Fe3Ni5 in P2/m by HISS (remark: doubtful: it relaxed to a cell whose proportions differ from the given one's by over 8%) => calculated bandgap energy 0.00 eV
orthorhombic TiHfC$_2$ in Pmmn by AM05 => calculated bandgap energy 0.00 eV
HfTiCo2W2 in Imm2 by HSE06 => calculated bandgap energy 0.00 eV
monoclinic WMgSe$_4$ in C2/c by GW (G₀W₀@HSE06) => calculated bandgap energy 0.88 eV
In3GaSbAs3 in R3m by r2SCAN (remark: doubtful: the gap is so narrow that the bands may be crossed or inverted) => calculated bandgap energy 0.03 eV
Nb$_{2}$WTiC$_{4}$ in Cm by PBEsol => calculated bandgap energy 0.00 eV
cubic PtPdCr$_6$N$_2$ in Fm$\bar{3}$m, +6.75% shear strain between [001] and [110] by optB88-vdW => calculated bandgap energy 0.00 eV
rhombohedral CdCN$_2$ in R$\bar{3}$m, +2.4% shear strain between [11-20] and [1-100] by DSH => calculated bandgap energy 4.48 eV
trigonal Ta$_2$SrBa$_3$O$_9$ in P$\bar{3}$m1 by r2SCAN+D3(BJ)-ATM => calculated bandgap energy 3.98 eV
CaPd7 in Fm-3m by HSE06 => calculated bandgap energy 0.00 eV
monoclinic TeO$_2$ in C2 by r2SCAN (remark: doubtful: it relaxed to a cell whose proportions differ from the given one's by over 8%) => calculated bandgap energy 3.61 eV; vs experiment: TeO2 (P41212): band gap = 3.58 eV (powder, 295 K, diffuse reflectance)
tetragonal Au$_3$Zr$_2$ in P4/nmm by HSE12s => calculated bandgap energy 0.00 eV